DFT results

We ran DFT (PBE) on a (11-20)-oriented TiHfCN surface (R-3m) (t_film = 7.8 Å) and found that its electron work function is 3.3 eV.

We ran DFT (PBEsol) on a (11-20)-oriented MnCoNi surface (P3m1) (t_film = 4.9 Å) (remark: doubtful) and found that its electron work function is 4.4 eV.

When a (100)-oriented Ag2CuSn surface (Pmmn) (t_film = 9.4 Å) is calculated with RPBE, the electron work function is 4.2 eV.

We ran DFT (LDA) on S substituting for Br in a sheet of NiBr2 (1 in 24) and found that its electron work function is 5.8 eV.

We ran DFT (LDA) on a (001)-oriented Ni3Sn4 surface (C2/m) (t_film = 14.9 Å) and found that its electron work function is 4.6 eV.

We ran DFT (r2SCAN) on a (100)-oriented In surface (I4/mmm) (t_film = 7.7 Å) and found that its electron work function is 4.0 eV. Experimentally, In (tetragonal, I4/mmm) has a work function of 4.12 eV.

We ran DFT (PBE) on a thin film exposing the (001) face of NbC (thickness of about 11 Å, with substitution of the outermost Nb by Ta) and found that its electron work function is 3.7 eV.

We ran DFT (LDA) on a thin film exposing the (001) face of PtAs2 (thickness of about 11 Å, with substitution of the outermost As by P) and found that its electron work function is 5.1 eV.

We ran DFT (PBEsol) on a (001)-oriented B20 CoGe surface (t_film = 9.1 Å) and found that its electron work function is 4.6 eV.

When a (110)-oriented B2 HfRu surface (t_film = 9.1 Å) is calculated with DFT (LDA), the electron work function is 4.6 eV.

We ran DFT (PBE) on a (100)-oriented NiCuAl2 surface (Imm2) (t_film = 8.2 Å) and found that its electron work function is 4.3 eV.

When a (111)-oriented fcc Pd surface (t_film = 4.5 Å) is calculated with DFT (PBEsol), the electron work function is 5.4 eV. Measurements on it find a work function of 5.55 eV ((111) face).